{"formula": "AuPb2Sn2", "sg": "#37", "case": "(001)-plane biaxial strain: +2%", "xc": "rev-vdW-DF2", "volume [Å³/atom]": 29.6}
{"formula": "TaW7", "sg": "P2/m", "case": "-1.5% uniaxial strain along [001]", "xc": "GFN1-xTB (tight binding)", "volume [Å³/atom]": 16.6}
{"formula": "Ga2AlAs3", "sg": "P3m1", "xc": "r²SCAN+rVV10", "volume [Å³/atom]": 22.6}
{"formula": "Gd2Zr3Ge3", "sg": "Amm2", "xc": "PBE+U", "volume [Å³/atom]": 22.1}
{"formula": "MgZn3O4", "sg": "P3m1", "case": "-1% uniaxial strain along [0001]", "xc": "PBEsol", "volume [Å³/atom]": 11.8}
{"formula": "cubic perovskite CaSnO3", "sg": "#221", "xc": "PET-MAD-S 1.6 (machine-learned potential)", "volume [Å³/atom]": 13.0, "measured": "volume = 12.28 Å³/atom (diffraction)"}
{"formula": "WTiO4", "sg": "#44", "case": "(001)-plane biaxial strain: +3.6%", "xc": "PBEsol", "volume [Å³/atom]": 16.0}
{"formula": "Sc2GaBN4", "sg": "#44", "xc": "PET-OMat-S (machine-learned potential)", "volume [Å³/atom]": 10.5}
{"formula": "ZrSe3", "sg": "#11", "case": "uniaxial strain ε = +1% along [010]", "xc": "r²SCAN+D3(BJ)", "volume [Å³/atom]": 24.1, "measured": "unstrained ZrSe3 (P21/m): volume = 23.89 Å³/atom (diffraction)"}
{"formula": "Pt2CoIrSi4", "sg": "Pm", "xc": "PET-OMat-S (machine-learned potential)", "volume [Å³/atom]": 14.3}
{"formula": "InGaAlN3", "sg": "#156", "case": "(0001)-plane biaxial strain: +2.25%", "xc": "PBEsol", "volume [Å³/atom]": 12.8}
{"formula": "h-BN", "sg": "#194", "case": "at a pressure of 3 GPa", "xc": "rev-vdW-DF2", "volume [Å³/atom]": 8.4, "measured": "BN (P63/mmc) at ambient pressure: volume = 9.04 Å³/atom (diffraction)"}